NbS5V (P2_1/m), point defect W_V, 1 in 4
functional: r²SCAN+D3(BJ)
D(E) averaged from about 0.4 eV below to about 0.4 eV above EF: 0.244 states/eV per atom
spin polarization around the Fermi energy: 18.69 %
total spin moment ms of the cell: 2.405 μ_B
largest on-site spin moment: 1.442 μ_B

GaSc (Cmcm)
functional: OFR2
calculated energy band gap: 0.00 eV

HfNb2Sn (P2_1/m), (010) face, 3.6 Å film
functional: HSE12s
remark: doubtful: it includes the strain energy of another functional's geometry
γ_surf: 2.08 J m⁻²

TiVO4 (Pmma), (110) surface, 5.3 Å film
functional: r²SCAN
VBM depth below vacuum: 5.60 eV

CoSn2 (I4/mcm), point defect Pt_Co, 1 in 8
functional: r²SCAN
ΔE_sub: -1.10 eV

BiCa2OSbSr2 (I4mm), (100) face, 4.8 Å film
functional: r²SCAN
VBM depth below vacuum: 3.08 eV

ordered SnS1.2Se0.8 (P3m1), point defect S_Se^{0} (site 2 of 4), 45-atom cell
functional: r²SCAN+D3(BJ)
calculated widest band gap in the vicinity of the Fermi level: 0.943 eV
calculated highest occupied to lowest unoccupied eigenvalue gap: 0.943 eV
experiment: undoped SnS1.2Se0.8 (alloy, P-3m1): optical gap = 1.71 eV (300 K, piezoreflectance)

PbSe2Sr (P4/mmm), (110) face, 18.4 Å film
functional: r²SCAN
conduction band minimum below the vacuum level: 2.88 eV